- MoPtS4 (P2/m, monoclinic): vdW-DF-cx formation energy per atom -0.56 eV per atom
- Cd3Hg3SeTe5 (P3m1, trigonal): Stillinger-Weber (force field) (remark: without LO-TO splitting) ω_max(Γ) 233 cm^-1
- chalcopyrite silver indium telluride: PBE V/N 35.1 Å3/atom [lab value: volume 33.02 Å³/atom (diffraction)]
- PtCo2TiSi4 (Pm, monoclinic), -1% strain applied along the [100] axis: PET-OMat-S (machine-learned potential) V/N 13.6 Å3/atom
- V3CrHgO10 (C2/m, monoclinic): PBE+U largest atomic spin magnetic moment 1.540 μB
- InGaPAs (R3m): PET-MAD-S 1.6 (machine-learned potential) formation energy per atom -0.36 eV per atom
- rutile titanium dioxide (P42/mnm, tetragonal), -2% strain applied along the [001] axis: GFN1-xTB (tight binding) minimum optical phonon frequency ω_min at the Γ point (imaginary modes negative) -141.9 cm^-1
- ordered AlTe0.25Se0.5S0.25 (P3m1, trigonal): PET-MAD-S 1.6+D3(BJ) (machine-learned potential) arithmetic mean of the Voigt and Reuss shear moduli 17.54 GPa, Young's modulus E in the Hill approximation 44.45 GPa, C11 91.72 GPa, C12 25.44 GPa, C13 11.55 GPa, C33 37.70 GPa
- Ga6Hf2C (Fm-3m, cubic): PBEsol formation energy per atom 0.17 eV per atom
- ordered Sn0.5Ge0.5O2 (Pmn21, orthorhombic), +2% strain applied along the [100] axis: PBEsol reciprocal of the direction-averaged inverse hole effective mass 1.448 m₀, total energy per atom referenced to zero strain 3.909 meV per atom, stress along the uniaxial loading direction (positive for tension) 5.910 GPa
- CoRu2Ta (P4/mmm, tetragonal): WC density of electronic states g(E) within roughly 0.2 eV on either side of the Fermi level 1.086 states/eV per atom, average Fermi velocity 3.982 10⁵ m/s
- NaCl-type cesium hydride: PBEsol V/N 30.5 Å3/atom [lab value: volume 32.40 Å³/atom (diffraction)]